Computed values

K2Zn2O3 (P21/c), interstitial Mg by the study of a defect (r²SCAN, against HSE06's band edges) -> defect's formation energy in mid-gap, under the growth that favours it 2.08 eV, interstitial's formation energy in mid-gap, from its element -0.52 eV
orthorhombic NbTa2S6 (Cmcm) by r2SCAN meta-GGA -> density 5.81 g/cm³, energy above competing phases 1 meV/atom, cohesive energy 5.66 eV/atom, states at Fermi level 0.35 per eV per atom
tetragonal Ru2MgLa2 (P4/mbm) by r2SCAN meta-GGA -> calculated band gap 0.00 eV
Ba2ZnSe3 (Pnma) by DD-r²SCANH with spin-orbit coupling -> calculated band gap 3.01 eV
tetragonal Mg6BaGe2 (P4/mmm), Be_{i} center by r2SCAN meta-GGA -> binding energy of one added Be atom -1.60 eV, volume that one added Be atom takes up 23.7 Å³, change of the cell's net moment with one Be atom added 0.00 μB
orthorhombic SnAg2TeS2 (Pna21), no spin by r²SCAN+rVV10 -> volume 26.2 Å³/atom
orthorhombic Ga3Ir2La3 (Cmcm) by r2SCAN meta-GGA -> net magnetic moment 0.00 μB/atom
tetragonal Ni2CoSc6 (I4/mcm) by r2SCAN meta-GGA -> formation energy -0.24 eV/atom
tetragonal GaRu3 (P4/mmm) by r2SCAN meta-GGA -> energy of the cheapest swap of two unlike atoms 0.41 eV
NiC2O4 (P21/c) by r²SCAN+rVV10 -> formation energy -1.25 eV/atom; vs lab value: formation enthalpy -855.1 kJ/mol, or -1.266 eV/atom (powder)
MnP4O11 (P21/c) by r²SCAN+U -> bulk modulus 37 GPa
cubic double perovskite IrYBa2O6 by r2SCAN meta-GGA -> density 7.42 g/cm³, energy above competing phases -54 meV/atom, cohesive energy 5.87 eV/atom, states at Fermi level 0.30 per eV per atom
double perovskite NbLuBa2O6 by r2SCAN meta-GGA -> density 7.19 g/cm³, energy above competing phases -85 meV/atom, cohesive energy 6.60 eV/atom
(112) CuAl2-type iron distannide surface by r2SCAN meta-GGA -> work function 4.22 eV
witherite (barium carbonate) (Pnma) by the study of doping limits (r²SCAN, against HSE06's band edges) -> p-type doping limit above the valence-band top 0.27 eV
Sm2PdO4 (I4/mmm) by r2SCAN meta-GGA -> formation energy -2.80 eV/atom
hexagonal Ru2Ba5O10 (P63/mmc) by r2SCAN meta-GGA -> formation energy -2.35 eV/atom
(10-10) hexagonal CdBaOTe surface (P63mc) by band alignment (HSE06, as a correction to r²SCAN+rVV10) -> margin for making hydrogen at pH 7 by HSE06 1.73 eV, margin for making oxygen at pH 7 by HSE06 -0.30 eV, limiting margin for splitting neutral water by HSE06 at the most stable face -0.30 eV
cubic Co4MnTa (F-43m) by r2SCAN meta-GGA -> net magnetic moment 1.55 μB/atom
Na2MgBr4 (Cmmm) by r²SCAN+rVV10 -> formation energy -1.75 eV/atom
tetragonal NiZnGeO4 (P4122) by HSE06 hybrid DFT -> formation energy -1.68 eV/atom
(121) orthorhombic In9Mg2Sr3 surface (Immm) by r2SCAN meta-GGA -> work function 3.86 eV
orthorhombic MoTl2F5 (Pnma) by r²SCAN+U -> mean surface energy of the equilibrium shape 0.29 J/m², share of the equilibrium shape on its main form of face 31 %, flatness of the equilibrium shape 1.187, elongation of the equilibrium shape 1.47, sphericity of the equilibrium shape 0.90, formation energy of a 5 nm particle -2.361 eV per atom
orthorhombic RhAcSr (Pmmn) by rev-vdW-DF2 -> net magnetic moment 0.00 μB/atom